Simulation summary

Y2Pt3Al [P63/mmc] / DFT (r2SCAN) / volume: 18.4 Å³ per atom
Tl2AgMnBr6 [R-3] / r2SCAN+U+rVV10 / volume: 28.9 Å³ per atom
Ru$_2$Sc$_2$Y [P4/mbm] / DFT (r2SCAN) / volume: 19.3 Å³ per atom
Zn$_2$Pd$_5$Sc [I4/mmm] / DFT (r2SCAN) / volume: 14.9 Å³ per atom
Hf$_3$UN$_4$ [R$\bar{3}$m] / DFT (r2SCAN) / volume: 12.3 Å³ per atom
AgLuO$_2$ [P6$_3$/mmc] / DFT (r2SCAN) / volume: 15.6 Å³ per atom
CsK2Hg2Br7 [I4/mmm] / r2SCAN+rVV10 / volume: 34.7 Å³ per atom
AgZr$_7$ [Fm$\bar{3}$m] / DFT (r2SCAN) / volume: 22.4 Å³ per atom
Rb2Tl2Te2Se [C2/m] / r2SCAN+rVV10 / volume: 39.9 Å³ per atom
AlRh$_{14}$Ni [P4/mmm] / DFT (r2SCAN) / volume: 13.6 Å³ per atom
In$_2$Zn$_2$CaBa [P$\bar{3}$m1] / DFT (r2SCAN) / volume: 27.3 Å³ per atom
Sn$_2$SbO$_6$ [P4$_2$/mnm] / DFT (r2SCAN) / volume: 12.6 Å³ per atom
ZnPd$_5$Mg$_6$ [Immm] / DFT (r2SCAN) / volume: 15.9 Å³ per atom
Sn$_4$AgRh [I4/mcm] / DFT (r2SCAN) / volume: 21.7 Å³ per atom
C$_{18}$H$_8$B$_2$N$_4$O$_4$ [P$\bar{1}$] / r2SCAN+rVV10 / volume: 10.9 Å³ per atom; vs lab value: volume 11.64 Å³/atom (173 K, diffraction)
TlNiC$_2$O$_6$ [R$\bar{3}$] / r2SCAN+U / volume: 11.2 Å³ per atom
Ce$_2$ONTe [I$\bar{4}$m2] / DFT (r2SCAN) / volume: 20.9 Å³ per atom
CsNa2SbBr6 [R3] / r2SCAN+rVV10 / volume: 33.6 Å³ per atom
NpCs$_2$O$_2$F$_4$ [C2/m] / DFT (r2SCAN) / volume: 20.3 Å³ per atom
Al$_8$W$_3$ [C2/m] / DFT (r2SCAN) / volume: 14.9 Å³ per atom
NiTlCsF$_6$ [Imma] / r2SCAN+U / volume: 17.6 Å³ per atom
ZnCo$_2$Sc$_2$ [Immm] / DFT (r2SCAN) / volume: 15.6 Å³ per atom
LaTlGeS$_4$ [P2$_1$/m] / r2SCAN+rVV10 / volume: 25.8 Å³ per atom
InBiTl$_2$I$_6$ [R3] / r2SCAN+rVV10 / volume: 45.0 Å³ per atom